First-principles data

According to HSE06+D3, an atomically thin sheet of PtSSe (space group R-3m) (4L) has an electron affinity χ of 5.0 eV.

According to PBEsol, a Cu substitutional on Rh in YbRh2Si2 (ytterbium rhodium silicide) (space group I4/mmm) (substitution level 1/10) has an energy of substitution of 1.9 eV.

At the PBEsol level, ZrNbSi (space group Pnma) shows a formation energy from the elements of -0.8 eV atom⁻¹.

At the LDA level, Co substituting for Ni in ZrNi2In5 (space group C2/m) (1 in 8) shows a D(E) averaged from about 0.4 eV below to about 0.4 eV above EF of 0.434 states/eV per atom.

At the r2SCAN level, YSc2Pd3(110) surface (space group P4/mmm) (film 7.1 angstroms in thickness) shows a work function Φ of 3.5 eV.

According to PBEsol, the (100) surface of Fe5Sn (space group C2/m) (14.3 Å film) has a work function Φ of 4.2 eV.

At the PBEsol level, SrCaSO (space group I41md) (remark: doubtful: the cell and its end members may not have kept one structure) shows a mixing energy relative to SrCaO2 and SrCaS2 in the I41/amd structure of 138.7 meV atom⁻¹.

At the PET-OMat-S (machine-learned potential) level, ordered AgZnAl0.75Ga0.25Te3 (space group P1) shows a formation energy from the elements of -0.4 eV atom⁻¹.

According to PBEsol, trirutile Ta2VO6 (remark: not the ground state) has a maximum local spin moment of 1.917 μB.

At the PBEsol level, Sc2FeAl4Ge2(100) surface (space group I4/mmm) (film 4.0 angstroms in thickness) shows a surface energy of 1.6 J/m².

At the r2SCAN level, the (100) surface of RhAs (space group Pnma) (14.1 Å film) shows a surface energy of 1.6 J/m².

According to r2SCAN+rVV10, CrRh8(100) surface (space group I4/mmm) (film 8.0 angstroms in thickness) has a D(E) averaged from about 0.2 eV below to about 0.2 eV above EF of 1.157 states/eV per atom.

According to HSEsol, a neutral Ga-on-Al antisite defect in ordered ScRu2Ga0.5Al0.5 (space group P4/mmm) (32-atom simulation cell) has a D(E) averaged from about 0.4 eV below to about 0.4 eV above EF of 0.738 states/eV per atom.

According to HSE06, the (10-10) surface of Ba2MgAu6Si (space group R-3m) (7.8 Å film) has a D(E) averaged from about 0.2 eV below to about 0.2 eV above EF of 0.294 states/eV per atom.

According to r2SCAN+SOC, ordered Zr2Ge0.5Si0.5(101) surface (space group P4/mcc) (film 4.1 angstroms in thickness) has a work function Φ of 3.5 eV.

According to r2SCAN+D3(BJ), SnZnS2 (space group Cm) has a cell volume per atom of 22 Å³ per atom.

According to revTPSS, Nb2WSiGe (space group Pmc21) (remark: doubtful: it includes the strain energy of another functional's geometry) has a mixing energy relative to Nb2WSi2 and Nb2WGe2 in the P4/mbm structure of 1.634 meV atom⁻¹.

At the r2SCAN+rVV10 level, a neutral Hf vacancy (next to 6 N) in Hf3Ti2C2N3 (space group R-3m) (40-atom cell) shows a D(E) averaged from about 0.4 eV below to about 0.4 eV above EF of 0.236 states/eV per atom.

At the PBEsol level, FeTi2Si2 (space group C2/m) (remark: doubtful: the average over energy may be far from the value at the Fermi level itself, and can even change the other way) shows a D(E) averaged from about 0.4 eV below to about 0.4 eV above EF of 0.669 states/eV per atom.

At the HSE06 level, a (100) film of BaRh2GeP (about 8 Å thick, with Ir for the outermost Rh) shows a calculated energy gap of 0.0 eV.

At the PET-OMat-S (machine-learned potential) level, ordered InP0.25As0.25Sb0.5 (space group Amm2) shows an arithmetic mean of the Voigt and Reuss shear moduli of 21.73 GPa, an isotropic Young's modulus in the Voigt–Reuss–Hill (VRH) scheme of 55.66 GPa, a maximum phonon frequency at Γ (simulation cell) of 261.6 cm⁻¹, a νH of 0.281, an estimated Vickers hardness (empirical correlation) of 3.281 GPa and a vL (polycrystal) of 3.696 km s⁻¹.

According to PBEsol, La4PdNi(101) surface (space group P4/mcc) (film 4.7 angstroms in thickness) has a surface energy of 0.8 J/m².

At the PET-OMAD-S (machine-learned potential) level, ScAl2N3 (space group Cm) shows a cell volume per atom of 12 Å³ per atom.

At the HSE06 level, an atomically thin sheet of ZrSeTe (remark: doubtful) shows an electron affinity χ of 4.7 eV.

According to HSE06, SrRh2Sn2(100) surface (space group I4/mmm) (film 4.4 angstroms in thickness) has a calculated energy gap of 0.0 eV.

According to HISS, Rb2AgAuH6(100) surface (space group I4/mmm) (film 11.7 angstroms in thickness) has an ionization potential (IP) of 5.5 eV.

According to PBEsol, BeZn2Te3 (space group P3m1) has a cell volume per atom of 26 Å³ per atom.

According to HSE06, a C substitutional on Ge in FeSi-type RuGe (substitution level 1/16) has a calculated widest band gap in the vicinity of the Fermi level of 0.507 eV and a calculated electronic gap between occupied and empty levels of 0.507 eV. Experimentally, undoped RuGe (B20 cubic, P213) has a band gap of 0.15 eV (ceramic, electrical resistivity).

At the r2SCAN level, the neutral Sr self-interstitial in Sr2Cu4ZnSi3 (space group P-4m2) (30-atom simulation cell) shows a D(E) averaged from about 0.4 eV below to about 0.4 eV above EF of 0.361 states/eV per atom.

At the r2SCAN level, TiNbMo2(110) surface (space group Fm-3m) (film 4.5 angstroms in thickness) shows a D(E) averaged from about 0.2 eV below to about 0.2 eV above EF of 1.349 states/eV per atom.

At the HSE06 level, a Zn substitutional on Cd in CdB2GeO6 (space group R-3) (substitution level 1/4) (remark: doubtful: it includes the strain energy of another functional's geometry) shows an energy of substitution of -0.1 eV.

According to r2SCAN+rVV10, CrGeO4(110) surface (space group I41md) (film 8.8 angstroms in thickness) has a D(E) averaged from about 0.2 eV below to about 0.2 eV above EF of 0.283 states/eV per atom, a degree of spin polarisation around EF of 100 % and a maximum local spin moment of 2.135 μB.